crystal; space group; system; method; result; measured
BaMgSi; P4/nmm; -; Meep, on r2SCAN; "WGP extinction ratio at 365 nm 34.3 dB; pass-axis transmittance of the wire grid at 365 nm 65 %"; -
GeTe; #198; start: r²SCAN; GW (G0W0@r2SCAN); calculated band gap 1.00 eV; GeTe (distorted rock salt, R3m): band gap 0.6 eV
Dy2Ir3Al; R-3m; -; linear response in r2SCAN; λ 0.37; -
Ti3NbC3N; #221; -; r²SCAN; cell volume per atom 10.3 Å^3/atom; -
NaMg5CdInO8; #71; -; HSE; calculated min. direct gap 4.32 eV; -
WSi2; C222; -; r²SCAN; "shear modulus 195 GPa; Young's modulus E 458 GPa"; WSi2 (I4/mmm): shear modulus 204 GPa, Young's modulus 468 GPa
FeTaN2; #194; -; r²SCAN; bulk modulus K 285 GPa; -
PbSn2TeSe2; #62; -; HSE; calculated band gap 0.86 eV; -